Simulation summary

* Cu3AuInSn [P3m1]: GGA-PBEsol volume 15.8 Å³/atom
* CSi3 [P-6m2], +2.25% isotropic strain within the (0001) plane: GGA-PBEsol volume 15.0 Å³/atom
* TiNbWAl [P4mm], 2.5 GPa: r²SCAN volume 16.2 Å³/atom
* Ti3ZnN [Pm-3m]: GGA-PBEsol volume 13.4 Å³/atom
* V5Pb [Cmmm]: r²SCAN+rVV10 volume 14.7 Å³/atom
* Sc2InY3N6 [P-3m1]: r²SCAN volume 13.2 Å³/atom
* Cd3SSe2 [Cmc21]: GGA-PBEsol (remark: doubtful) volume 26.9 Å³/atom
* orthorhombic LaYO3 [Pnma], +1.2% isotropic strain within the (001) plane: PET-OMAD-S (machine-learned potential) volume 15.4 Å³/atom
* Ti5WIn2 [I4/mmm]: r²SCAN volume 17.7 Å³/atom
* BaB2ZrS3O3 [P1]: HSE volume 17.9 Å³/atom
* Al2Ge2O7 [C2/m]: r²SCAN volume 10.7 Å³/atom [measured: Al2Ge2O7 (C2/c): volume 11.39 Å³/atom (diffraction)]
* GaSb3Se4Te2 [R3m], +0.8% isotropic strain within the (0001) plane: rVV10 volume 28.8 Å³/atom
* EuC2 [I4/mmm]: GGA-PBEsol volume 15.5 Å³/atom [measured: EuC2 (C2/c): volume 18.70 Å³/atom (298 K, diffraction)]
* Ba5Bi2O2 [P4/mmm]: LDA volume 32.1 Å³/atom
* zinc-blende InP [F-43m]: mBEEF volume 25.7 Å³/atom [measured: volume 25.27 Å³/atom (diffraction)]
* AgIn3Sb2Te2 [P-4m2], +1% isotropic strain within the (001) plane: GGA-PBEsol volume 34.1 Å³/atom
* HfTiNb2Se8 [C2/m]: HSE06+D3(BJ) volume 20.8 Å³/atom
* RbHS [R3m]: optPBE-vdW volume 26.7 Å³/atom
* FeRhCu4 [Amm2]: MACE-MPA-0 (machine-learned potential) volume 12.5 Å³/atom
* IrSi [P21/c]: r²SCAN volume 13.8 Å³/atom [measured: IrSi (Pnma): volume 13.99 Å³/atom (diffraction)]
* GeSi3 [R3m], -0.8% isotropic strain within the (0001) plane: GGA-PBEsol volume 20.4 Å³/atom
* CaAlF6 [Fm-3m], uniaxial [111] strain of +0.75%: vdW-DF-cx volume 17.0 Å³/atom
* Ga2PAs [Pmn21]: GGA-PBEsol volume 21.3 Å³/atom
* ScSnSbTe4 [R3m], uniaxial [0001] strain of -1%: optB88-vdW volume 32.7 Å³/atom